{"compound": "CsCl-type CsI", "space_group": "Pm-3m", "system": "(110) surface, 19.1 Å film", "method": "PBE0@PBE", "theoretical energy gap [eV]": 5.20, "observed": "bulk CsI (B2 (CsCl-type), Pm-3m): band gap = 6.3 eV"}
{"compound": "GaBP2", "space_group": "P-4m2", "method": "hybrid DFT (HSE06)", "theoretical energy gap [eV]": 1.10}
{"compound": "ScP(11-20)", "space_group": "P6_3/mmc", "system": "d_slab = 7.4 Å", "method": "DFT (PBEsol)", "theoretical energy gap [eV]": 0.00, "observed": "bulk ScP (Fm-3m): band gap = 1.1 eV (p to d gap)"}
{"compound": "Pb3S2Se(11-20)", "space_group": "P-3m1", "system": "d_slab = 8.4 Å", "method": "PW91", "theoretical energy gap [eV]": 1.24}
{"compound": "rock-salt TaC(110)", "system": "d_slab = 14.1 Å", "method": "DFT (r2SCAN)", "theoretical energy gap [eV]": 0.00}
{"compound": "Bi2Te3", "space_group": "R-3m", "system": "sheet, 1 layer", "method": "LDA (VWN)", "theoretical energy gap [eV]": 0.98, "observed": "Bi2Te3 (rhombohedral tetradymite, R-3m): band gap = 0.14 eV (film, 10 layers, 300 K, ARPES)"}
{"compound": "TlAlPAs", "space_group": "P3m1", "method": "HSE06+D3(BJ)", "theoretical energy gap [eV]": 0.87}
{"compound": "Na2ZnGeO4", "space_group": "C2/m", "method": "DFT (LDA)", "theoretical energy gap [eV]": 2.02}
{"compound": "CaF2-type CoSi2(110)", "system": "d_slab = 7.5 Å", "method": "DFT (PBEsol)", "theoretical energy gap [eV]": 0.00}
{"compound": "NbV", "system": "(010) film, about 14 Å thick ({110} on the underlying cubic axes), with Ti for the outermost V", "method": "DFT (PBEsol)", "theoretical energy gap [eV]": 0.00}
{"compound": "Sc2Ge2S5", "space_group": "P-3m1", "system": "sheet, 1 layer", "method": "DFT (LDA)", "theoretical energy gap [eV]": 0.97}
{"compound": "HfVSe4(001)", "space_group": "P2_1/c", "system": "d_slab = 11.9 Å", "method": "hybrid DFT (HSE06)", "theoretical energy gap [eV]": 0.00}
{"compound": "ZrO2(100)", "space_group": "P4_2/nmc", "system": "d_slab = 3.6 Å", "method": "hybrid DFT (HSE06)", "theoretical energy gap [eV]": 5.16, "observed": "bulk ZrO2 (tetragonal, P42/nmc): band gap = 5.8 eV"}
{"compound": "Ga2AlAs2Sb(11-20)", "space_group": "P3m1", "system": "d_slab = 10.3 Å", "method": "DFT (LDA)", "theoretical energy gap [eV]": 0.62}
{"compound": "TiSi2", "system": "(001) film, about 11 Å thick, with Hf for the outermost Ti", "method": "DFT (LDA)", "theoretical energy gap [eV]": 0.00}
{"compound": "Pd(001)", "space_group": "Fm-3m", "system": "d_slab = 15.5 Å", "method": "rVV10", "theoretical energy gap [eV]": 0.00, "observed": "bulk Pd (Fm-3m): band gap = 0 eV (a metal, no gap)"}
{"compound": "Janus SnSSe", "space_group": "P3m1", "system": "2D form, 3L", "method": "HSE06@PBE", "theoretical energy gap [eV]": 1.26, "observed": "SnSSe (alloy, P-3m1): band gap = 1.59 eV (nanostructure, diffuse reflectance)"}
{"compound": "KCrS2(11-20)", "space_group": "R-3m", "system": "d_slab = 7.2 Å", "method": "DFT (LDA)", "remark": "doubtful: the gap is so narrow that the bands may be crossed or inverted", "theoretical energy gap [eV]": 0.02}
{"compound": "CdZnTe2", "space_group": "I-42d", "system": "(110) surface, 8.9 Å film", "method": "PBE+D3(BJ)", "theoretical energy gap [eV]": 1.72}
{"compound": "AuTlSe2", "space_group": "I-4m2", "method": "DFT (LDA)", "theoretical energy gap [eV]": 0.00}
{"compound": "SrMgF4", "space_group": "P4/mmm", "method": "PBE0", "theoretical energy gap [eV]": 8.52}
{"compound": "In3PAsSb(010)", "space_group": "Imm2", "system": "d_slab = 6.6 Å", "method": "hybrid DFT (HSE06)", "theoretical energy gap [eV]": 0.80}
{"compound": "TaNbAl6", "space_group": "C2/m", "method": "DFT (PBE)", "theoretical energy gap [eV]": 0.00}
{"compound": "KTiSe2(11-20)", "space_group": "R3m", "system": "d_slab = 5.6 Å", "method": "DFT (LDA)", "theoretical energy gap [eV]": 0.00}
{"compound": "BaCd2P2", "space_group": "P-3m1", "method": "PBE0@PBE", "theoretical energy gap [eV]": 2.02, "observed": "band gap = 1.51 eV (extrapolated with Varshni's formula, for 0 K, by photoluminescence)"}
{"compound": "In2AlGaTe4", "space_group": "P3m1", "method": "vdW-DF-C09", "theoretical energy gap [eV]": 0.49}
{"compound": "Si3Ge3N8", "space_group": "C2", "method": "DFT (r2SCAN)", "theoretical energy gap [eV]": 3.55}
{"compound": "Hf2Ta3C5(110)", "space_group": "I4/mmm", "system": "d_slab = 6.8 Å", "method": "DFT (PBE)", "theoretical energy gap [eV]": 0.00}
{"compound": "MnPtSe4", "system": "2D form", "method": "DFT (PBE)", "theoretical energy gap [eV]": 0.27}
{"compound": "MnP-type NiGe(100)", "system": "d_slab = 5.4 Å", "method": "DFT (LDA)", "theoretical energy gap [eV]": 0.00}
{"compound": "antifluorite Mg2Si", "method": "hybrid DFT (HSE06)", "theoretical energy gap [eV]": 0.59, "observed": "band gap = 0.77 eV (cubic)"}
{"compound": "Ta2O5(010)", "space_group": "Pmmn", "system": "d_slab = 13.0 Å", "method": "DFT (PBEsol)", "theoretical energy gap [eV]": 0.89, "observed": "bulk Ta2O5 (phase not stated): band gap = 3.9 eV"}